Calculated properties

tetragonal NbVPd2 (P4/mmm, No. 123); AM05; density of states N(E) averaged over approximately E_F ± 0.2 eV 0.861 states/eV per atom
orthorhombic Lu2TiO5 (Cmcm, No. 63); DFT (PBEsol); mean atomic volume 13.7 Å^3/atom
Ga2Al5P4Bi3 (R3m); DFT (PBEsol); mean atomic volume 24.8 Å^3/atom
cubic VMnGa2 (F-43m, No. 216); DFT (PBEsol); density of states N(E) averaged over approximately E_F ± 0.2 eV 0.179 states/eV per atom; mean Fermi speed 2.225 10⁵ m/s
La2TiTe (R-3m); DFT (PBEsol) (remark: not the ground state); mean atomic volume 30.8 Å^3/atom
tetragonal NbSbP2O10 (P4mm, No. 99), +1.6% biaxial strain in (001), no Poisson relaxation; r2SCAN meta-GGA; E_strain 7.892 meV atom⁻¹; avg. in-plane stress (+ = tension) 6.567 GPa
rhombohedral SrGeF (R-3m, No. 166); HISS; mean atomic volume 20.7 Å^3/atom
monoclinic Sc3Se2S2 (C2/m, No. 12), +3% biaxial strain in (001), no Poisson relaxation; vdW-DF-C09; density of states N(E) averaged over approximately E_F ± 0.2 eV 0.331 states/eV per atom
Ba2OTe (P4/nmm); GW (G0W0@HSE06); calculated band gap 3.28 eV [observed: optical gap = 3.0 eV (approximate value)]
orthorhombic GaAl2As3 (Imm2, No. 44), 2 GPa; DFT (PBEsol); lowest zone-center optical phonon frequency (negative if imaginary) 77.66 cm^-1; average κ_L at room temperature 41.09 W/m-K; average κ_L at room temperature (isotopically pure) 41.48 W/m-K
3R-molybdenum ditelluride, +3% biaxial strain in (0001), no Poisson relaxation; DFT-LDA; calculated lowest direct bandgap 0.953 eV [observed: MoTe2 (P63/mmc): smallest direct gap = 1.06 eV (roughly, as the A exciton's energy, at an unstated temperature, by spectroscopic ellipsometry, on exfoliated multilayer flakes)]
TiIrRhPt (Pmmm), +1.5% uniaxial strain along [100]; HSE06 hybrid DFT; lowest zone-center optical phonon frequency (negative if imaginary) 126.0 cm^-1
In3AsSb2 (I-4m2); LAK; calculated band gap 0.18 eV
tetragonal Ga4As2BiP (I-4, No. 82), biaxial ε_∥ = -0.8%, (110) plane; r2SCAN meta-GGA; out-of-plane strain normal to (110) 0.436 %
beta-beryllium oxide, biaxial ε_∥ = +1.5%, (110) plane; DFT (PBEsol); E_strain 4.656 meV atom⁻¹; avg. in-plane stress (+ = tension) 6.833 GPa
orthorhombic Ge2Sn2Si3C (Amm2, No. 38); PET-MAD-S 1.6 (machine-learned potential); polycrystalline shear modulus in the Voigt-Reuss-Hill approximation 42.72 GPa; VRH-averaged elastic modulus E 107.8 GPa; highest Γ-point phonon frequency of the simulation cell 551.9 cm^-1; Poisson's ratio (Voigt–Reuss–Hill average) 0.261; Vickers hardness predicted by an empirical model 6.451 GPa; polycrystalline longitudinal elastic wave velocity v_l 5.339 km/s
Mn3ZnN antiperovskite; r2SCAN meta-GGA; average distance between N and its 6 nearest neighbours 1.976 Å
Mg2Cd3S4Se (R3m), +0.75% biaxial strain in the (10-10) plane; DFT (PBEsol) (remark: without LO-TO splitting); top zone-centre optical mode 364 cm^-1
MgSnF6 (Fm-3m); optB88-vdW (remark: doubtful); direction-averaged hole mass m_h (harmonic mean) 3.016 m_0
cubic ScAuGe (F-43m, No. 216); evGW0@r2SCAN; calculated lowest direct bandgap 1.010 eV
rhombohedral MoPd4 (R-3m, No. 166), biaxial ε_∥ = -1.5%, (0001) plane; DFT (PBEsol); lowest zone-center optical phonon frequency (negative if imaginary) 55.99 cm^-1
SrInClBr2 (P21/m), +1.2% biaxial strain in the (001) plane; r2SCAN meta-GGA; lowest zone-center optical phonon frequency (negative if imaginary) 27.73 cm^-1; average high-frequency dielectric constant 3.503; long-wavelength index of refraction (isotropic average) 1.872
rhombohedral MnRu2Ga (R-3m, No. 166); DFT (PBEsol); density of states N(E) averaged over approximately E_F ± 0.4 eV 0.462 states/eV per atom; largest atomic spin magnetic moment 2.524 Bohr magnetons
tetragonal TaPd (P4/nmm, No. 129), +0.8% strain applied along the [100] axis; SevenNet-0 (machine-learned potential); lowest zone-center optical phonon frequency (negative if imaginary) 85.80 cm^-1
hexagonal Hf2Nb2Al3 (P6/mmm, No. 191); mBEEF; mean atomic volume 17.5 Å^3/atom
cubic MgSc3N (Pm-3m, No. 221); HSE06 hybrid DFT; lowest zone-center optical phonon frequency (negative if imaginary) 197.6 cm^-1
monoclinic In2GaAs2P (Cm, No. 8); PET-OMAD-S (machine-learned potential); ΔE_f -0.24 eV/atom
tetragonal Zr2N2O (I4/mmm, No. 139); DFT-LDA (remark: without LO-TO splitting); top zone-centre optical mode 751 cm^-1
Nb6CN2 (P-31m); DFT (PBEsol); elastic constant C33 440.4 GPa; elastic constant C44 141.1 GPa; Poisson's ratio (Voigt–Reuss–Hill average) 0.296; polycrystalline longitudinal elastic wave velocity v_l 7.313 km/s; polycrystalline transverse sound velocity 3.937 km/s; Debye temperature (elastic) 551.2 K
cubic barium gadolinium tantalate (Fm-3m, No. 225); DD-r2SCANH; net spin moment 0.70 μB/atom
MgSO4 (F-43m); DFT (PBEsol); polycrystalline shear modulus in the Voigt-Reuss-Hill approximation 12.86 GPa; VRH-averaged elastic modulus E 36.25 GPa; structural energy difference relative to the Cmcm form 54.81 meV atom⁻¹; Poisson's ratio (Voigt–Reuss–Hill average) 0.410; polycrystalline longitudinal elastic wave velocity v_l 7.076 km/s
Rb2MnSnS4 (I-42m); r2SCAN+rVV10 (remark: doubtful: it includes the strain energy of another functional's geometry); ΔE_f -1.17 eV/atom